First-principles data

crystal & space group & theory & volume [Å³ per atom] & experiment \\
\hline
IrRu$_3$Se$_8$ & R-3 & DFT (LDA) & 17.5 & - \\
In4PAs3 & Cm & GFN1-xTB (tight binding) & 27.7 & - \\
ordered InP$_{0.5}$As$_{0.5}$ & P3m1 & PET-MAD-S 1.6 (machine-learned potential) & 27.0 & - \\
Sc$_2$AlInN$_4$ & Pmm2 & PET-OMAD-S (machine-learned potential) & 10.9 & - \\
1T-GeI$_2$ & - & r2SCAN+rVV10 & 35.6 & GeI2 (P-6m2): volume = 32.94 Å³/atom (diffraction) \\
CaZn3F8 & Pm-3m & revPBE & 11.9 & - \\
TiGeO4 & Pmn21 & rigid-ion Morse (force field) & 9.9 & - \\
YSc$_2$AlN$_4$ & Pmmm & DFT (LDA) & 11.1 & - \\
Rb2KAsCl6 & Fm-3m & DFT-PBEsol & 31.1 & - \\
BaMg$_2$Pb$_2$ & P4/nmm & SevenNet-0 (machine-learned potential) & 31.3 & volume = 30.27 Å³/atom (diffraction) \\
AgTe$_2$Se & I4/mmm & MACE-MPA-0 (machine-learned potential) & 26.4 & - \\
PbSn$_3$O$_8$ & Cmmm & DFT-PBE & 13.1 & - \\
SrCd & Pm-3m & DFT-PBEsol & 31.5 & volume = 32.07 Å³/atom (diffraction) \\
Ta4InTe4Se4 & F-43m & DFT-PBE & 26.8 & - \\
Al$_3$Ga$_3$As$_4$P$_2$ & Cm & PET-MAD-S 1.6 (machine-learned potential) & 22.0 & - \\
rhombohedral Al$_4$C$_3$ & - & PET-OMat-S (machine-learned potential) & 11.7 & volume = 11.42 Å³/atom (diffraction) \\
ScRuP & P-62m & DFT-PBE & 15.0 & - \\
ordered AgCl$_{0.6}$Br$_{0.4}$ & Immm & PET-OMAD-S (machine-learned potential) & 21.2 & - \\
MoCo$_2$B$_4$ & Immm & DFT-PBE & 8.2 & volume = 8.34 Å³/atom (diffraction) \\
YTh$_3$N$_4$ & Pm-3m & DFT-PBEsol & 16.3 & - \\
L10 AuCu & P4/mmm & DFT-PBEsol & 14.2 & volume = 14.39 Å³/atom (diffraction) \\
ordered CdSe$_{0.5}$S$_{0.5}$ & P-4m2 & PBE+D3 & 27.1 & - \\
ordered Mg$_{0.5}$Zn$_{0.5}$Te & P-4m2 & RPBE & 33.0 & - \\
Ir$_3$NiPt$_2$Cu$_3$ & P31m & PET-OMat-S (machine-learned potential) & 13.7 & - \\